DFT results

formula & symmetry & case & experiment & theory & remark & result \\
\hline
calcite-type VBO3 & R-3c & - & - & r²SCAN+DMFT at 600 K & - & smaller of the magnetic-ion shares of the valence and conduction band edge states in DMFT, taken as 0 when no gap exists or a wide band sets it 91 % \\
SrAlSiH(11-20) & P3m1 & - & - & r2SCAN & - & valence band maximum below the vacuum level 4.1 eV \\
Y2HfO5 & Cmcm & - & - & HSE06 & - & computed bandgap 5.8 eV \\
hexagonal Mn3Ga & - & - & - & r2SCAN & - & bulk modulus B 86 GPa \\
N-melilite (Y2Si3O3N4) & - & - & - & HSE06 & - & computed bandgap 4.1 eV \\
Sc7Tl3 & Immm & - & - & r2SCAN & the magnetic order is undecided & magnetization M 0.4 μB/atom \\
YPd2B & P6222 & - & - & the RPA on formation and cohesion (on r²SCAN's orbitals) & - & energy of formation from the elements within the RPA -0.75 eV per atom; cohesive energy E_coh from ACFDT-RPA 5.00 eV per atom \\
LiCaPO4 & P61 & - & - & HSE06 & - & computed bandgap 7.2 eV \\
calcite-type InBO3 & - & - & bulk modulus = 158 GPa (synchrotron powder XRD in a diamond anvil cell at room temperature) & r2SCAN & - & bulk modulus B 174 GPa \\
(CH6N3)(C3H2O5N5)·H2O & P-1 & - & - & r²SCAN+rVV10 & - & calculated density 1.85 g/cm³; energy above the lowest-energy combination of other phases 311 meV per atom; atomization energy per atom 4.30 eV per atom \\
orthorhombic SmVO3 & - & double counting: following, kelvin: 600 & - & r²SCAN+DMFT at 600 K, paramagnetic & 4f moments left out & largest long-time local moment (z component, paramagnetic DMFT) 1.91 Bohr magnetons; largest instantaneous local magnetic moment along one axis from DMFT 2.12 Bohr magnetons \\
BaMgF4 & Cmcm & - & - & the RPA on formation and cohesion (on r²SCAN's orbitals) & - & cohesive energy E_coh from ACFDT-RPA 4.98 eV per atom; energy of formation from the elements within the RPA -3.97 eV per atom \\
NaV2O5 & Pmmn & - & volume = 12.25 Å³/atom (295 K, diffraction) & r2SCAN & - & mean atomic volume 12 Å3/atom \\
Ba3(PO4)2 & R-3m & - & - & r2SCAN & - & bulk modulus B 80 GPa \\
pyrite-type OsS2 & Pa-3 & - & - & r2SCAN & - & magnetization M 0.0 μB/atom \\
Gd2Ti2O7 & Fd-3m & - & - & r2SCAN & - & mean atomic volume 12 Å3/atom \\